Simulation summary

We ran DFT-PBE on InAlP2 (R3m, No. 160) (biaxial ε_∥ = -2%, (0001) plane) and found that its volume is 23 Å^3/atom.
When dipotassium peroxide (KO) (P-62m, No. 189) is calculated with DFT-PBEsol (remark: doubtful), the hole effective mass m_h* harmonically averaged over directions is 5.770 m0.
When YCuAs2 (P4/nmm) is calculated with DFT-PBE, the lattice parameter along the a axis is 3.917 Å, the unit-cell edge length c is 9.884 Å, the D_calc is 6.620 g/cc and the average nearest-neighbour interatomic distance is 2.690 Å. In the lab, YCuAs2 (P4/nmm) shows a = 3.888, c = 9.881 Å (293 K, diffraction).
When CaPbSn2O6 (Amm2, No. 38) (at p = 4 GPa) is calculated with DFT-PBE, the longest Pb–neighbour distance in the first coordination sphere is 2.686 Å and the relative volume variation is -2.998 %.